DFT results

* Hg3Se4Zn (R3m), biaxially strained by +1% in the (11-20) plane: MACE-MPA-0 (machine-learned potential) volume 29 Å³ per atom
* F3P (Ama2), external pressure of 2 GPa: rVV10 volume 15 Å³ per atom
* Ge5Sn3 (R3m): HSE06 volume 27 Å³ per atom
* PtS4Se2Sn2 (C2/m): rVV10 volume 23 Å³ per atom
* AlLiSe2 (I-42d): PET-OMat-S+D3(BJ) (machine-learned potential) volume 22 Å³ per atom
* half-Heusler HfIrSb: PBEsol volume 20 Å³ per atom
* CsLiMnTe2 (I-4m2): r2SCAN+rVV10 (remark: not the ground state) volume 32 Å³ per atom
* cubic H2La, biaxially strained by +3% in the (110) plane: MS-PBEl volume 16 Å³ per atom [expt.: unstrained H2La (Fm-3m): volume 15.09 Å³/atom (diffraction)]
* Ag2HfZr (P4mm): optB88-vdW volume 20 Å³ per atom
* Ag2HfZr3 (P4mm): PBEsol volume 20 Å³ per atom
* HfSe6Te2Zr3 (P3m1), biaxially strained by +0.75% in the (0001) plane: rVV10 volume 28 Å³ per atom
* Ag2AlGeSr (Imm2): PET-OMat-S (machine-learned potential) volume 22 Å³ per atom